DFT results

We ran HSE06@PBE on Zn4S2TeSe (P-4m2) (3 + 3 superlattice) and found that its calculated band gap is 1.93 eV.

We ran r2SCAN+rVV10 on Mo2S2TeSe (No. 160) (1/1 superlattice) and found that its hole mass (harmonic mean over directions) is 0.981 m_e, its shear modulus (Hill average) is 34.77 GPa, its Young's modulus (Hill average) is 85.48 GPa, its elastic constant C11 is 192.7 GPa, its elastic constant C12 is 47.82 GPa and its elastic constant C13 is 14.82 GPa.

When CoNiCu (No. 156) is calculated with PET-OMat-S (machine-learned potential), the volume is 11.1 Å³ per atom.

We ran DFT-PBE on Re3Ir (No. 139) and found that its density of states within about 0.4 eV of the Fermi level is 0.771 states/eV per atom.

When a 2D sheet of tantalum diselenide (bilayer, parallel stacking, Se over Se) is calculated with DFT (LDA), the work function is 5.67 eV.

When HfZrC2 (No. 187) is calculated with DFT-PBEsol, the density of states within about 0.4 eV of the Fermi level is 0.169 states/eV per atom.

We ran DFT (LDA) on Cd2Sn2SSe2Te (No. 25) (2/2 superlattice) and found that its highest zone-centre vibration of the computed cell is 177.4 cm⁻¹.

We ran DFT-PBEsol on YIrMg (No. 74) and found that its energy of formation is -0.45 eV per atom.

When TaNbAsP (No. 6) (2/2 superlattice) is calculated with DFT-PBE, the volume is 16.8 Å³ per atom.

We ran PBE0@PBE on ZnHgS2 (Pmn21) and found that its calculated band gap is 2.25 eV.

When RuCoZnSi (No. 216) is calculated with DFT (LDA) (remark: doubtful: it includes the strain energy of another functional's geometry), the energy of formation is -0.39 eV per atom.

When TiMoN2 (No. 187) is calculated with DFT (LDA), the density of states within about 0.4 eV of the Fermi level is 0.341 states/eV per atom.

When Ag2MnCoO4 (No. 164) (1/1 superlattice) is calculated with PBE+U (remark: doubtful: the run may have ended in a false, metastable or unconverged electronic or spin state), the density of states within about 0.4 eV of the Fermi level is 0.321 states/eV per atom, the spin polarisation near the Fermi level is 28.28 % and the largest spin moment on one atom is 3.759 μB.

We ran DFT-r2SCAN on CsCuS2 (No. 63) and found that its lattice constant a is 6.221 Å, its lattice constant b is 13.65 Å, its lattice constant c is 6.649 Å, its density is 3.065 g/cm³, its mean distance to the nearest neighbour is 2.532 Å and its mean distance from Cs to its 8 nearest neighbours is 3.660 Å.

When Al2MnNi (No. 123) is calculated with DFT-r2SCAN, the net moment is 0.65 μB per atom. Experimentally, Ni0.5Mn0.5Al (alloy, Pm-3m) has a saturation moment per atom of 0.385 μB (4 K, vibrating sample magnetometry).

When a sheet of PbI2 (two layers, turned 180°, I over a deeper I) is calculated with revPBE+D3, the electron affinity is 3.73 eV.